Relaxed structures from a DFT study of interstitial P in Si3N4 (P63/m)

They can include metastable forms and reference structures, such as a clean host or a free molecule. Learned potentials proposed many of the starting structures, and made any amorphous part.

A periodic cell (N48PSi36, charge -2, atomic moments summing to 0.6 μB), relaxed in r2SCAN with forces of up to 0.31 eV/Å left:
85
Lattice="3.8028 -6.5866 5.8122 -7.6055 0 5.8122 -3.8028 -6.5866 -5.8122" pbc="T T T"
N -2.787 -8.754 -2.175
N -6.188 -6.395 -2.17
N -2.442 -4.63 -2.172
N -1.031 -11.021 -0.738
Si -3.584 -9.263 -0.72
N -5.145 -8.518 -0.723
N -9.025 -6.768 -0.75
N -1.456 -6.799 -0.716
Si -6.216 -5.447 -0.719
Si -1.598 -5.074 -0.72
N -4.8 -4.452 -0.715
N -1.367 -1.983 -0.742
Si -0.237 -10.534 0.727
N -2.791 -8.794 0.744
N -0.031 -8.817 0.72
N -7.608 -8.725 0.693
Si -6.002 -8.1 0.731
Si -1.399 -7.759 0.737
Si -8.999 -7.71 0.715
N -6.196 -6.374 0.737
N -2.399 -4.623 0.742
Si -3.99 -3.938 0.732
N -3.769 -2.23 0.703
Si -2.185 -1.534 0.725
Si -2.508 -12.037 2.18
N -3.884 -11.019 2.183
N -1.057 -11.027 2.182
Si -3.629 -9.321 2.188
N -5.164 -8.51 2.187
N -9.023 -6.778 2.181
N -1.447 -6.816 2.187
Si -6.224 -5.424 2.186
Si -1.529 -5.084 2.183
Si -9.194 -5.045 2.186
N -7.602 -4.38 2.189
N -4.795 -4.438 2.184
N 0.069 -4.438 2.174
Si 0.252 -2.728 2.177
Si -7.399 -2.636 2.187
N -1.349 -1.999 2.178
Si -7.798 -10.47 3.65
Si -0.234 -10.529 3.628
N -2.795 -8.795 3.637
N -0.042 -8.815 3.648
Si -6.002 -8.105 3.647
Si 1.549 -8.132 3.641
Si -8.997 -7.731 3.635
Si -1.405 -7.747 3.646
N -6.204 -6.372 3.634
N -2.395 -4.626 3.621
Si -3.991 -3.945 3.641
N -6.516 -2.255 3.642
Si -2.184 -1.53 3.633
Si -5.14 -1.175 3.631
N -6.128 -10.95 3.705
N -7.605 -8.737 3.669
N 1.215 -6.431 3.675
N -3.764 -2.234 3.657
Si -5.382 -11.614 5.086
N -3.778 -10.985 5.121
Si -3.58 -9.271 5.103
N -5.148 -8.526 5.111
N -1.448 -6.791 5.11
Si 1.362 -5.457 5.079
Si -6.248 -5.444 5.095
Si -1.576 -5.043 5.093
N -7.618 -4.389 5.076
N -4.821 -4.437 5.094
N 0.016 -4.386 5.08
Si -7.383 -2.68 5.076
N -6.243 -11.217 6.548
N -2.723 -8.832 6.544
Si -6.047 -8.124 6.537
Si -1.344 -7.765 6.547
N -6.365 -6.42 6.501
N 1.424 -6.4 6.536
N -2.356 -4.406 6.473
Si -4.001 -3.86 6.519
N -6.593 -2.155 6.526
N -5.277 -8.699 7.997
N -1.153 -6.842 7.993
Si -6.057 -5.527 7.996
Si -1.818 -5.169 7.998
N -4.905 -4.14 7.986
P -3.816 -6.366 8.093

A periodic cell (N48PSi36, atomic moments summing to 0.6 μB), relaxed in r2SCAN:
85
Lattice="3.8028 -6.5866 5.8122 -7.6055 0 5.8122 -3.8028 -6.5866 -5.8122" pbc="T T T"
N -2.78 -8.777 -2.186
N -6.194 -6.388 -2.174
N -2.432 -4.625 -2.174
N -1.007 -11.029 -0.725
Si -3.588 -9.262 -0.725
N -5.173 -8.558 -0.727
N -9.02 -6.779 -0.733
N -1.425 -6.798 -0.728
Si -6.211 -5.442 -0.72
Si -1.599 -5.074 -0.725
N -4.81 -4.431 -0.722
N -1.376 -1.967 -0.733
Si -0.207 -10.519 0.735
N -7.618 -8.781 0.732
N -2.783 -8.766 0.727
N -0.013 -8.803 0.722
Si -6.007 -8.116 0.731
Si -8.997 -7.731 0.723
Si -1.381 -7.746 0.727
N -6.198 -6.396 0.726
N -2.429 -4.619 0.729
Si -4.015 -3.921 0.728
N -3.797 -2.208 0.724
Si -2.212 -1.522 0.723
Si -2.422 -12.03 2.18
Si -5.382 -11.633 2.2
N -3.779 -10.975 2.176
N -1.012 -11.019 2.182
Si -3.588 -9.262 2.184
N -5.167 -8.544 2.181
N -9.025 -6.799 2.181
N -1.418 -6.796 2.184
Si -6.221 -5.455 2.18
Si 1.284 -5.473 2.164
Si -9.2 -5.073 2.189
Si -1.608 -5.073 2.181
N -7.602 -4.42 2.19
N -4.818 -4.43 2.181
N -0.02 -4.372 2.176
Si -7.398 -2.713 2.179
Si 0.199 -2.66 2.177
N -1.38 -1.965 2.178
Si -0.216 -10.516 3.636
N -7.614 -8.79 3.631
N -2.789 -8.763 3.642
N -0.026 -8.799 3.643
Si -6.009 -8.127 3.64
Si 1.563 -8.139 3.635
Si -8.99 -7.747 3.634
Si -1.392 -7.741 3.643
N -6.208 -6.397 3.633
N 1.293 -6.405 3.63
N -2.425 -4.62 3.638
Si -4.015 -3.931 3.632
N -6.571 -2.195 3.62
Si -2.211 -1.523 3.637
Si -5.166 -1.159 3.638
N -6.089 -10.989 3.676
Si -7.762 -10.515 3.68
N -3.798 -2.215 3.65
Si -5.357 -11.626 5.104
N -3.768 -10.975 5.119
Si -3.582 -9.256 5.101
N -5.159 -8.531 5.106
N -1.424 -6.789 5.101
Si -6.253 -5.449 5.081
Si 1.377 -5.445 5.083
Si -1.575 -5.06 5.088
N -7.615 -4.388 5.078
N -4.824 -4.445 5.089
N 0.014 -4.391 5.077
Si -7.398 -2.675 5.076
N -6.223 -11.209 6.547
Si -6.028 -8.123 6.542
Si -1.368 -7.746 6.547
N -6.341 -6.403 6.522
N 1.412 -6.388 6.534
N -2.368 -4.52 6.531
Si -3.986 -3.904 6.496
N -6.584 -2.187 6.535
N -2.758 -8.792 6.559
N -5.23 -8.662 8
N -1.284 -6.789 7.999
N -4.778 -4.501 7.998
P -3.882 -6.256 8.143
